Computed values

When BaCu2S2 (I4/mmm) is measured, a = 3.907, c = 12.648 Å (film, grazing-incidence X-ray diffraction). GGA-PBEsol predicts that BaCu2S2 [I4/mmm] (-2% uniaxial strain along [100]) has a lattice constant c of 12.51 Å, a density of 6.028 g/cm³, a mean distance to the nearest neighbour of 2.522 Å, a shortest distance from S to its first shell of neighbours of 2.352 Å, a longest distance from S to its first shell of neighbours of 2.369 Å and a mean transverse strain of 0.483 %.

GGA-PBE predicts that InFe3O6 [R3] has a hole mass (harmonic mean over directions) of 1.768 m_e and a largest spin moment on one atom of 3.716 μB.

When unstrained Fe (Im-3m) is measured, the volume is 11.84 Å³/atom (diffraction). EAM (force field) predicts that hcp iron (+1.5% uniaxial strain along [11-20]) has a volume of 12 Å³ per atom.

GGA-PBE gives Ti4Mo4C5 [Cm] (-1% biaxial strain in the (010) plane) a lattice constant a of 10.30 Å, a lattice constant b of 6.135 Å, a lattice constant c of 5.990 Å, a density of 6.793 g/cm³, a mean distance to the nearest neighbour of 2.089 Å and a shortest distance from C to its first shell of neighbours of 2.074 Å.